Calculated properties

Crystal & Space group & Theory & V/N [Å³/atom] & experiment \\
\hline
RbMo2Br4Cl3 & P2/c & r²SCAN+rVV10 & 27.6 & - \\
rhombohedral C2 Ti1 V1 & R-3m & r2SCAN & 9.5 & - \\
monoclinic Ag1 Au1 Se3 & C2/c & r²SCAN+rVV10 & 26.1 & - \\
cubic Ba1 Cs1 F6 Mo1 & F-43m & r²SCAN+U & 22.1 & - \\
Rb2TlScF6 & Fm-3m & r²SCAN0 & 19.7 & - \\
monoclinic Fe1 Mn2 O6 & P2 & r²SCAN+U & 9.3 & - \\
cubic Co1 Cs2 F6 Pd1 & Fm-3m & r²SCAN+rVV10 & 15.5 & - \\
rhombohedral Ge2 Li1 Mn5 & R3m & PBE & 12.2 & - \\
orthorhombic Cu1 Ge2 Mn1 Th1 & Cmme & r2SCAN & 18.2 & - \\
triclinic I2 Li2 O8 & P1 & PBEsol & 14.8 & I2 Li2 O8 (P21/c): volume = 14.40 Å³/atom (diffraction) \\
rhombohedral La1 Na1 O6 Ti2 & R32 & r²SCAN+rVV10 & 11.4 & - \\
NaAsTe2 & Cc & r2SCAN & 32.8 & - \\
tetragonal Al4 Nb1 & I4/m & r2SCAN & 16.0 & - \\
monoclinic Ni4 Pd3 Ti1 V2 & Cm & r2SCAN & 12.8 & - \\
rhombohedral KNbO$_3$ & - & PBE & 13.4 & KNbO3 (P4mm): volume = 12.98 Å³/atom (diffraction) \\
hexagonal B4 Ca2 Rh3 Ru3 & P6/mmm & r2SCAN & 13.1 & - \\
tetragonal As2 Zn3 & P4$_2$/nmc & HSE06 & 20.6 & As2 Zn3 (Pn-3m): volume = 19.61 Å³/atom (diffraction) \\
cubic Ag2 O1 Rb6 S1 & Fm-3m & HSE06 & 42.8 & - \\
monoclinic Li1 Mn1 O4 Ti1 & C2/c & PBE & 10.7 & - \\
tetragonal As2 Co2 Fe1 Mn5 & P4$_2$/mmc & r2SCAN & 13.8 & - \\
tetragonal Cu2 F1 O2 Rb1 & I4$_1$md & r2SCAN & 14.9 & - \\
rhombohedral Ho5 S6 Th3 & R-3m & r2SCAN & 24.0 & - \\
hexagonal B1 Ni1 V1 & P-62m & r2SCAN & 9.4 & - \\
monoclinic B2 Ba1 O6 Si1 & P2$_1$/c & r2SCAN & 11.4 & - \\
rhombohedral Ga3 Li11 & R3m & PBE & 16.4 & - \\
cubic Cs2 F6 Tl1 V1 & Fm-3m & r2SCAN & 19.6 & volume = 19.68 Å³/atom (diffraction) \\
monoclinic Ge1 Rh1 S1 & P2$_1$/c & PBE & 16.8 & - \\
Cs3Mg2ZnBi3 & Pmmn & r²SCAN+rVV10 & 36.4 & - \\
CrSi2 & P6422 & PBE & 11.9 & volume = 12.02 Å³/atom (diffraction) \\
orthorhombic Bi2 K3 La1 & Ibam & r2SCAN & 48.0 & - \\
CaCoGe2 & Cmcm & r2SCAN & 18.1 & - \\
tetragonal Al1 La1 Pt2 Si1 & I4mm & PBE & 19.3 & - \\